formula	space group	case	method	remark	result	lab value
cubic antiperovskite GeOSr3	Pm-3m, No. 221	-	HSE06	-	calculated smallest direct gap 0.24 eV	-
Ga4O9Sb2	Pbam, No. 55	carriers: electrons	HSE06 with spin-orbit coupling where it matters, over all directions	-	electron effective mass m* 0.68 m_0	-
chalcopyrite P2SiZn	I-42d, No. 122	-	r2SCAN	-	ρ_calc 3.41 g/cm³; energy relative to competing phases -156 meV/atom; E_coh per atom 3.63 eV/atom	density 3.35 g/cm³ (298 K, pycnometry)
titanium nitride (Ti4N5)	C2/m, No. 12	-	r2SCAN	-	V/N 10.3 Å^3/atom	-
potassium praseodymium palladium oxide (KPrPd6O8)	Pm-3, No. 200	-	HSE06	4f levels left out	calculated smallest direct gap 0.39 eV	-
Cs2CuSbSe4	I-4, No. 82	(100)-oriented surface	r2SCAN	-	ionization potential 4.94 eV	-
Hf3Zr3Os4Hg3	I4mm	(001) surface	RPBE	-	Ead of H using RPBE 0.31 eV	-
Fe-Be-Al compound Fe7Be6Al	P4/mmm, No. 123	-	r2SCAN	-	E_form -0.10 eV/atom	-
yttrium copper sulfide (YCu3S3)	Pnma, No. 62	-	r2SCAN	-	ρ_calc 5.19 g/cm³; energy relative to competing phases 65 meV/atom; E_coh per atom 4.47 eV/atom	YCu3S3 (trigonal, P-3): density 4.7 g/cm³ (pycnometric)
potassium copper zirconium sulfide (KCuZrS3)	Cmcm, No. 63	-	HSE06	-	calculated smallest direct gap 1.54 eV; calculated Eg^SOC 1.54 eV; ρ_calc 3.69 g/cm³; energy relative to competing phases -64 meV/atom	optical gap 1.4 eV (at an unstated temperature, by diffuse reflectance, on a powder), band gap 1.4 eV (powder, diffuse reflectance)
B33 NiZr	Cmcm, No. 63	-	r2SCAN	-	compression modulus 147 GPa	-
strontium copper silicide (SrCu2Si2)	I4/mmm, No. 139	(103)-oriented surface	r2SCAN	-	surface energy σ 1.00 J m⁻²	-
cesium scandium telluride (CsSc3Te4)	P-3m1, No. 164	-	PBEsol	-	shear modulus of elasticity 24 GPa; Young's modulus 60 GPa	-
Ag2BeSe4Si	Pc, No. 7	carriers: holes	HSE06 with spin-orbit coupling where it matters, averaged at 300 K, over all directions	-	⟨mh*⟩ (HSE06) 0.64 m_0	-
gallium chromium oxide (Ga3CrO6)	P21/m, No. 11	-	r2SCAN+U	-	shear modulus of elasticity 82 GPa; Young's modulus 213 GPa	-
ε-Hf3N2	-	(01-15)-oriented surface	r2SCAN	-	work function Φ 3.26 eV	-